Simulation summary

Ni$_{2}$CuAuSe$_{8}$ (space group C2/m)
functional: rev-vdW-DF2
D(E) averaged from about 0.4 eV below to about 0.4 eV above E$_{F}$: 0.507 states/eV per atom

Nb12WO33 (space group C2)
functional: HSE06
calculated smallest direct gap: 3.653 eV

WZnAl$_{2}$ (space group I$\bar{4}$m2)
functional: MS-PBEl
formation energy per atom: -0.09 eV atom⁻¹

MoPd$_{7}$ (space group P$\bar{6}$m2)
functional: EAM (force field)
softest optical mode frequency at q = 0 (negative if unstable): 70.03 cm-1

SnGe4Si7 (space group Cm)
functional: PET-OMat-S (machine-learned potential)
formation energy per atom: 0.07 eV atom⁻¹

Nb4ZnC2As (space group P-6m2)
functional: PBEsol
formation energy per atom: -0.58 eV atom⁻¹

TiCrIrZn (space group F$\bar{4}$3m), -3% uniaxial strain along [001]
functional: PET-OMat-S (machine-learned potential)
V/N: 14.2 A^3/atom

NiFe (space group P4$_{2}$/mmc), started as P42/mmc
functional: r2SCAN+rVV10
D(E) averaged from about 0.2 eV below to about 0.2 eV above E$_{F}$: 0.558 states/eV per atom
electron spin polarization in an energy window around E$_{F}$: -47.53 %
highest spin magnetic moment among all atomic sites: 3.018 μB
experimental value: NiFe (alloy, Fm-3m): ordered moment 2.6 μB (for Fe, neutron diffuse scattering)

Hf$_{3}$Co$_{4}$Ge$_{4}$ (space group Immm)
functional: PBEsol
calculated VBM–CBM gap: 0.00 eV

argyrodite Li$_{6}$PSe$_{5}$Cl
functional: PBEsol
remark: doubtful
relative permittivity ε$_{r}$ (electronic contribution, averaged over directions): 4.271
polarization-averaged long-wavelength refractive index: 2.067

AlB$_{5}$N$_{5}$As (space group P$\bar{6}$m2)
functional: HLE17
m$_{e}$*: 0.11 m_e

HfPd$_{2}$NiGe$_{2}$ (space group P$\bar{4}$m2)
functional: PBEsol
formation energy per atom: -0.38 eV atom⁻¹

Ta$_{4}$Ru$_{5}$ (space group I4/mmm)
functional: PET-OMat-S (machine-learned potential)
arithmetic mean of the Voigt and Reuss shear moduli: 87.67 GPa
VRH Young's modulus: 233.8 GPa
C$_{11}$: 327.5 GPa
C$_{12}$: 182.6 GPa
C$_{13}$: 195.8 GPa
C$_{33}$: 304.2 GPa

MnNb$_{2}$O$_{6}$ (space group P4$_{2}$/mnm)
functional: CHGNet 0.3.0 (machine-learned potential)
softest optical mode frequency at q = 0 (negative if unstable): -101.2 cm-1

PbBiAsSe$_{5}$ (space group P$\bar{1}$)
functional: HSE06
calculated VBM–CBM gap: 1.54 eV

WPd$_{3}$Cu$_{2}$ (space group P4/mmm), +1% biaxial strain in the (001) plane
functional: EAM (force field)
V/N: 14.7 A^3/atom

HgInAsS (space group R3m)
functional: PET-MAD-S 1.6 (machine-learned potential)
B$_{0}$: 54 GPa

NiIrPt$_{4}$Al$_{8}$ (space group P2/m)
functional: PBEsol
B$_{0}$: 173 GPa

NOClF$_{4}$ (space group I4cm), at 1 GPa
functional: DD-PBE0
calculated smallest direct gap: 5.054 eV

Mo6SnPb (space group Pm-3), +1.5% biaxial strain in the (001) plane
functional: r²SCAN
D(E) averaged from about 0.2 eV below to about 0.2 eV above E$_{F}$: 0.567 states/eV per atom
strain energy: 9.412 meV per atom
half-trace of the in-plane stress tensor (compression negative): 6.034 GPa

FeRhPtAu$_{5}$ (space group Pmm2)
functional: PBEsol
softest optical mode frequency at q = 0 (negative if unstable): 62.17 cm-1

C$_{5}$H$_{5}$NO (space group P4$_{1}$2$_{1}$2), at 6 GPa
functional: HSE06+D3
V/N: 7.4 A^3/atom
experimental value: C5H5NO (P41212) at ambient pressure: volume 9.12 Å³/atom (295 K, diffraction)

PdCo2PtIn2 (space group P3m1)
functional: PBEsol
remark: without LO-TO splitting
top zone-centre optical mode: 207 cm-1

SnGeSSe$_{3}$ (space group P3m1), +2.4% biaxial strain in the (0001) plane
functional: r2SCAN+D3(BJ)
V/N: 24.3 A^3/atom